crystal & symmetry & functional & result & experiment \\
\hline
C2H8N6O2 & Pna2_1 & r²SCAN+rVV10 & mean Bader charge (C) 1.99 e; mean Bader charge (H) 0.46 e; mean Bader charge (O) -1.29 e; mean Bader charge (N) -0.85 e & - \\
BiIn2SnTe4 & P2/m & r²SCAN+rVV10 & electrons per atom (filled shells, In 5p) 1.5; electrons per atom (filled shells, Sn 5s) 1.9; band centre from the Fermi level (filled shells, Sn 5s) -6.33 eV; electrons per atom (filled shells, Sn 5p) 2.0; electrons per atom (filled shells, Te 5s) 1.8; band centre from the Fermi level (filled shells, Te 5s) -11.47 eV & - \\
MgCrV3S8 & R3m & r²SCAN with spin–orbit coupling & magnetic anisotropy constant -0.064 MJ/m³; magnetic anisotropy energy -0.024 meV per magnetic atom; spin magnetisation 0.34 T & - \\
TaRuGe & Ima2 & r2SCAN & formation energy -0.41 eV/atom & - \\
LiPtIn2 & Fm-3m & r2SCAN & volume 17.5 Å³/atom & - \\
Rb2TeSe4 & C2/m & r²SCAN+rVV10 & bulk over shear modulus 1.77; longitudinal sound speed 2.84 km/s; transverse sound speed 1.61 km/s; mean sound speed 1.79 km/s; Debye temperature 168 K; minimum lattice thermal conductivity 0.34 W/(m K) & - \\
Mg3PtAl3Si2 & P-62m & r2SCAN & wavelength (dip in reflectance) 480 nm; reflectance (dip in reflectance) 52 % & - \\
Na2CoSi4O10 & P-1 & r²SCAN+U & elastic constant (C45) -5.1 GPa; elastic constant (C46) -1.3 GPa; elastic constant (C56) -1.1 GPa & - \\
SrFeF6 & P-1 & r²SCAN+U & electrons per atom (filled shells, Fe 3d) 5.4; band centre from the valence band top (filled shells, Fe 3d) -6.00 eV; electrons per atom (filled shells, F 2p) 5.6; band centre from the valence band top (filled shells, F 2p) -2.76 eV & - \\
YVPt2Sn2 & Pmn2_1 & r2SCAN & volume 21.3 Å³/atom & - \\
SrTiO3 & P4mm & r2SCAN & electron effective mass 0.67 m_e & SrTiO3 (Pm-3m): electron mass = 1.5 mₑ (a cyclotron mass, at a low temperature, by quantum oscillations, on electron-doped single crystals) \\
ScMgZr2 & Pmm2 & r2SCAN & states at the Fermi level 0.79 per eV per atom & - \\